CNTa4 (P312, no. 149) | DFT-PBE | near-Fermi-level density of states (DOS, window half-width ≈ 0.4 eV): 0.316 states/eV per atom
Ir3O8Rh (Cmmm, no. 65) | MACE-MPA-0 (machine-learned potential) | Voigt–Reuss–Hill shear modulus: 76.96 GPa | Young's modulus E in the Hill approximation: 208.6 GPa | Hill-averaged Poisson ratio: 0.355 | longitudinal sound velocity vl (polycrystalline): 5.826 km s⁻¹ | S-wave velocity of the polycrystalline material: 2.760 km s⁻¹ | Debye characteristic temperature from elastic data: 414.9 K
ferroelectric LiNbO3 (R3c) | DFT-r2SCAN | volume: 10.6 Å^3/atom [expt.: volume = 10.63 Å³/atom (293 K, diffraction)]
CoFeNiPd (Pmmm, no. 47) | DFT-r2SCAN | net magnetization: 1.50 μB per atom [expt.: Fe0.25Co0.25Ni0.25Pd0.25 (alloy, Fm-3m): saturation moment per atom = 1.458 μB (50 K, isothermal magnetization curve)]
Cs6Mn2O5 (P42/mnm) | PBE+U | volume: 27.7 Å^3/atom
Al3Ga2InN6 (Cm, no. 8), -2.4% biaxial strain parallel to (010) | DFT-PBE | E(ε) − E(0): 15.37 meV/atom | average in-plane stress (tensile positive): -8.581 GPa
calcite-type nickel carbonate, uniaxially strained by -1% along [11-20] | DFT-r2SCAN (remark: doubtful) | direction-averaged hole mass mh (harmonic mean): 3.462 m_0
ordered Hf0.25Zr0.75N (R-3m, no. 166), uniaxially strained by -0.75% along [0001] | DFT-PBEsol | computed VBM–CBM gap: 0.00 eV
Hf2N4TiZr (C2/m, no. 12), +1.5% [001]/[010] shear strain | DFT (LDA) | near-Fermi-level density of states (DOS, window half-width ≈ 0.2 eV): 0.362 states/eV per atom
HfTi4Se10 (P-3m1) | optB88-vdW | near-Fermi-level density of states (DOS, window half-width ≈ 0.4 eV): 0.285 states/eV per atom
calcium metaniobate (P42/mnm, no. 136), -2.4% biaxial strain parallel to (001) | DFT-r2SCAN | a-axis lattice constant: 4.755 Å | cell length c: 9.732 Å | volumetric mass density: 4.858 g/cm^3 | mean nearest-neighbour (NN) spacing: 1.988 Å | d_min(Nb–first shell): 1.954 Å | longest Nb–X distance (X = first-shell neighbor): 2.002 Å [expt.: unstrained CaNb2O6 (orthorhombic, Pbcn): density = 4.7 g/cm³ (single crystal, directly measured, not X-ray, direct density measurement)]
Mg2TiO4 (Fd-3m), on the lattice of Mg2SiO4 | DFT-PBEsol (remark: without LO-TO splitting) | highest Γ-point phonon frequency: 861 cm^-1 [expt.: unstrained Mg2TiO4 (alloy, Fd-3m): highest zone-centre phonon = 728 cm⁻¹ (Raman spectroscopy)]
rock-salt LaAs (Fm-3m), +1.5% uniaxial strain along [110], other dimensions held | optB88-vdW (remark: doubtful) | near-Fermi-level density of states (DOS, window half-width ≈ 0.2 eV): 0.100 states/eV per atom
fluorite-type SiO2 (Fm-3m) | DFT (LDA) | total energy with respect to the anatase phase: 947.4 meV/atom
NaPb3 (P4/mmm, no. 123), -2.25% biaxial strain parallel to (110) | DFT-PBEsol | average in-plane stress (tensile positive): -1.083 GPa
MnOSZn (P3m1, no. 156), ε = -2.25% along [0001], all other strain components zero | DFT-PBE | mean nearest-neighbour (NN) spacing: 2.101 Å | d_min(Mn–first shell): 2.144 Å | longest Mn–X distance (X = first-shell neighbor): 2.144 Å
Cd2SeTe2Zn (Imm2, no. 44) | HSE06@PBE | computed VBM–CBM gap: 1.49 eV
Al2AsGa2N3 (Cm, no. 8) | DFT (LDA) | volume: 13.1 Å^3/atom
AlGa3In4N8 (P3m1, no. 156), -1.5% biaxial strain parallel to (11-20) | DFT-r2SCAN | volume: 13.1 Å^3/atom
CdFeTi2O6 (Pmc21) | DFT-r2SCAN | net magnetization: 0.00 μB per atom
ordered Ge0.5Si0.5O2 (Cmmm, no. 65), same cell size and shape as SnSiO4 | HSE06@PBE | computed direct gap Eg,dir: 2.892 eV
GeIn6S (P-6m2, no. 187), at 2 gigapascals | DFT-PBEsol | computed VBM–CBM gap: 0.00 eV
In7Te10 (R32, no. 155), +1.2% biaxial strain parallel to (11-20) | DFT-PBEsol | E(ε) − E(0): 1.162 meV/atom | average in-plane stress (tensile positive): 0.424 GPa
Pb3SnS2Se2 (Pmmm), -3% uniaxial strain along [100] | DFT-PBE | computed VBM–CBM gap: 0.00 eV